Simulation summary

YNbO4 (P-4m2), at 16 GPa / GGA-PBE / atomic volume: 10.8 Å3/atom [experiment: YNbO4 (C2/c) at ambient pressure: volume = 12.22 Å³/atom (diffraction)]